Calculated properties

formula; space group; functional; result
Sm4N2Se3; C2/m, no. 12; the Hubbard-I limit (on PBEsol, with multiplets scaled to measurement); "valency of the f-element ion within the Hubbard-I approximation 3; Hubbard-I excitation energy for fⁿ → fⁿ⁺¹ + valence-band hole 2.9 eV"
UScSi; P4/nmm, no. 129; the Hubbard-I limit (on PBEsol, with multiplets scaled as the lanthanides' are); "valency of the f-element ion within the Hubbard-I approximation 3; Hubbard-I excitation energy for fⁿ → fⁿ⁺¹ + valence-band hole 2.7 eV"
Sr3EuRhO6; R-3c, no. 167; the Hubbard-I limit (on PBEsol, with multiplets scaled to measurement); "valency of the f-element ion within the Hubbard-I approximation 3; Hubbard-I excitation energy for fⁿ → fⁿ⁺¹ + valence-band hole 1.9 eV"
EuAlSiH; P3m1, no. 156; the Hubbard-I limit (on PBEsol, with multiplets scaled to measurement); valency of the f-element ion within the Hubbard-I approximation 2